compound & symmetry & system & experiment & method & remark & volume [Å³/atom] \\
\hline
Ca2Ni3Au & R-3m & - & - & HSE06 & - & 17 \\
orthorhombic HfMo2Si6 & No. 21 & - & - & r2SCAN & - & 14 \\
tetragonal ordered NaBr0.5Cl0.5 & No. 123 & - & - & SOGGA & - & 24 \\
BaSrPb2O6 & Imm2 & - & - & mBEEF & - & 16 \\
monoclinic AlSn2GeC3N & No. 6 & - & - & HSE06 & - & 14 \\
rhombohedral B7P2Bi3Sb2 & No. 160 & - & - & PBEsol0 & - & 17 \\
Ni2CuAl & I-4m2 & - & - & PET-OMat-S (machine-learned potential) & - & 12 \\
monoclinic Ta5W & No. 10 & - & - & PBEsol & - & 17 \\
rock-salt GaN & Fm-3m & +2% uniaxial strain along [001] & unstrained GaN (P63mc): volume 11.52 Å³/atom (diffraction) & GFN1-xTB (tight binding) & - & 11 \\
orthorhombic titanium monoaluminide (TiAl) & No. 62 & - & - & EAM (force field) & doubtful: it relaxed to a cell whose proportions differ from the given one's by over 8% & 17 \\
trigonal Ti3Te5Se & No. 157 & - & - & HSE06+D3(BJ) & - & 24 \\
hexagonal TiRuAl & No. 189 & - & - & PBEsol & - & 15 \\
orthorhombic ordered Ta2.5Nb0.5N5 & No. 38 & - & - & HSE06 & - & 13 \\
tetragonal SrCdZn & No. 129 & - & - & PET-OMat-S (machine-learned potential) & doubtful: it relaxed to a cell whose proportions differ from the given one's by over 8% & 28 \\
trigonal TiSi4TaC6 & No. 156 & +2.4% equibiaxial strain in (10-10) & - & N12 & - & 11 \\
Al2BP3 & P3m1 & - & - & r2SCAN & - & 18 \\
Ga5Al2As4Sb3 & R3m & -0.5% biaxial strain in the (10-10) plane & - & SevenNet-0 (machine-learned potential) & - & 26 \\
Bi12SnO20 & I23 & - & - & HISS & - & 16 \\
hexagonal BaMgOPo & No. 186 & +1% equibiaxial strain in (0001) & - & LDA & - & 27 \\
LaNbO4 & I41/a & - & LaNbO4 (C2/c): volume 13.85 Å³/atom (diffraction) & MACE-MPA-0 (machine-learned potential) & - & 15 \\
Zn4S3Se & I4/mmm & - & - & LAK & - & 18 \\
rhombohedral caesium lead triiodide (CsPbI3) & No. 167 & - & CsPbI3 (Pnma): volume 44.51 Å³/atom (295 K, diffraction) & PET-MAD-S 1.6 (machine-learned potential) & - & 50 \\
orthorhombic SrZn2O3 & No. 71 & - & - & SevenNet-0 (machine-learned potential) & - & 13 \\
rhombohedral SrPtCuZn & No. 160 & - & - & r2SCAN+D3(BJ)-ATM & - & 21 \\